Calculated properties

GFN1-xTB (tight binding) gives Ga7P4As2Sb [Cm] a bulk modulus of 63 GPa. MACE-MPA-0+D3(BJ) (machine-learned potential) predicts that TaSbO5 [Pmmm] has a bulk modulus of 184 GPa. PET-MAD-S 1.6 (machine-learned potential) predicts that wurtzite MgSe [P63mc] has a bulk modulus of 48 GPa. Experimentally, MgSe (Fm-3m) has a bulk modulus of 62.8 GPa (powder, energy-dispersive X-ray diffraction under pressure). GGA-PBEsol gives Sc3BSn [Pm-3m] (on the lattice of Sc3BPb) a bulk modulus of 84 GPa. GGA-PBEsol predicts that TiSF2 [P4/mmm] (on the lattice of HfSF2) has a bulk modulus of 43 GPa. PBE+D3 gives Hg2Cd5S6Te [R3m] a bulk modulus of 53 GPa. PET-OMat-S (machine-learned potential) predicts that indium gallium aluminum arsenide (In3Ga4AlAs8) [Pm] has a bulk modulus of 55 GPa. SevenNet-l3i5 (machine-learned potential) gives titanium niobium aluminum carbide (Ti3Nb3Al2C4) [P-3m1] a bulk modulus of 180 GPa. MACE-MPA-0 (machine-learned potential) gives scandium gallium aluminum oxide (ScGa2AlO6) [R3] a bulk modulus of 185 GPa. GGA-PBEsol gives bcc Fe [Im-3m] a bulk modulus of 226 GPa. In the lab, it shows a bulk modulus of 173 GPa (single crystal, from single-crystal elastic constants). PET-OMat-S (machine-learned potential) predicts that Au5Pd3Sn8 [P-3m1] has a bulk modulus of 77 GPa. MACE-MPA-0 (machine-learned potential) predicts that Cd2BiAsTe6 [P31m] has a bulk modulus of 24 GPa. PET-MAD-S 1.6 (machine-learned potential) gives galena (PbS) [Fm-3m] a bulk modulus of 57 GPa. Experimentally, PbS (Fm-3m) has a bulk modulus of 52.9 GPa. GGA-PBEsol gives ordered Hg0.5Zn0.5S [R3m] (on the lattice of CdZnS2) a bulk modulus of 71 GPa. MACE-MPA-0+D3(BJ) (machine-learned potential) predicts that BiGa2N3 [Imm2] (remark: doubtful: the cell is unstable against strain in DFT) has a bulk modulus of 133 GPa. SevenNet-0 (machine-learned potential) gives magnesium zinc selenide (MgZn5Se6) [P3m1] a bulk modulus of 55 GPa. PET-OMat-S (machine-learned potential) gives V2WTa [Fm-3m] a bulk modulus of 201 GPa. MACE-MPA-0+D3(BJ) (machine-learned potential) gives CsSnClBr2 [P4/mmm] a bulk modulus of 21 GPa. MACE-MPA-0 (machine-learned potential) gives CoPdNi2Ge4 [Pm] a bulk modulus of 128 GPa. GGA-PBEsol gives intermetallic MoFe2Al [Fm-3m] (on the lattice of CrFe2Al) a bulk modulus of 366 GPa. LDA predicts that ordered Sn0.5Si0.5C [P3m1] has a bulk modulus of 180 GPa. GFN1-xTB (tight binding) gives wurtzite AlP [P63mc] a bulk modulus of 68 GPa. Experiment gives AlP (F-43m) a bulk modulus of 95 GPa. SevenNet-l3i5 (machine-learned potential) gives Co3RuGeSi3 [R3] a bulk modulus of 179 GPa. MACE-MPA-0 (machine-learned potential) gives manganese hafnium silicide (MnHfSi) [P6_3/mmc] a bulk modulus of 129 GPa.